First-principles data

crystal  space group  system  functional  remark  result  measured
vanadium trifluoride (VF3)  Pm-3m  spins up-up-down-down  HSE  doubtful: the run may have ended in a false, metastable or unconverged electronic or spin state  calculated VBM–CBM gap 2.37 eV  -
In3GaNAs3  R3m  at 4 GPa  GFN1-xTB (tight binding)  -  atomic volume 22.3 Å³ per atom  -
MnNi10  C2/m  -  GGA-PBEsol  -  D_calc 9.197 g/cm3; mean nearest-neighbour (NN) spacing 2.440 Å; a-axis length 12.55 Å; b lattice parameter 3.481 Å; unit-cell parameter c 5.499 Å; lattice angle β of the conventional cell 105.2 deg  -
TaMoCo5Ru  P4/mmm  -  MGGAC  doubtful: a missing or small moment may come from starting with too little spin, or none  density of states within about 0.2 eV of the Fermi energy 0.644 states/eV per atom  -
Rb2MoOCl5  I4mm  -  r²SCAN  -  atomic volume 27.3 Å³ per atom  -
V6Cu3Ag  Amm2  +1% biaxial strain in the (100) plane  GGA-PBEsol  -  density of states within about 0.2 eV of the Fermi energy 0.809 states/eV per atom; energy relative to the unstrained structure 2.485 meV atom⁻¹; direction-averaged in-plane stress σ_ip (positive for tension) 3.064 GPa  -
Co2CuAl4  C2/m  -  HSEsol  -  density of states within about 0.2 eV of the Fermi energy 0.279 states/eV per atom; spin polarization near E_F -20.18 %; largest on-site spin moment 1.649 Bohr magnetons  -
NiPt3Te4  Fmmm  +3% biaxial strain in the (001) plane  OFR2  -  density of states within about 0.2 eV of the Fermi energy 0.156 states/eV per atom  -
FeRh2Al3  P4/mmm  -  r²SCAN  -  incompressibility 209 GPa  -
NiFe  P4/nmm  -  revTPSS  -  density of states within about 0.2 eV of the Fermi energy 0.848 states/eV per atom; average band velocity magnitude at E_F 3.283 10⁵ m/s; spin polarization near E_F -38.13 %; largest on-site spin moment 2.474 Bohr magnetons  Fe0.5Ni0.5 (alloy, Fm-3m): ordered moment = 2.6 μB (for Fe, neutron diffraction and magnetometry)
C6H10N2O4  Ibam  at 2 GPa  HSE06+D3  -  atomic volume 7.5 Å³ per atom  C6H10N2O4 (Ibam) at ambient pressure: volume = 8.17 Å³/atom (293 K, diffraction)
BiInS3  R3m  -  SCAN+rVV10  -  reciprocal of the direction-averaged inverse hole effective mass 0.724 m_0  -
In2NbVO8  P2  on the lattice of In2TaNbO8  LDA  -  effective mass of electrons 2.09 m_0  -
antiperovskite Ba3SnO  Pm-3m  +3% biaxial strain in the (001) plane  r²SCAN  -  energy relative to the unstrained structure 13.41 meV atom⁻¹; direction-averaged in-plane stress σ_ip (positive for tension) 2.121 GPa  -
Cu3AsTe4  Pmn21  -  GGA-PBEsol  -  atomic volume 25.8 Å³ per atom  -
Pb2Zn2SeTe3  P-4m2  -  LAK  -  atomic volume 36.5 Å³ per atom  -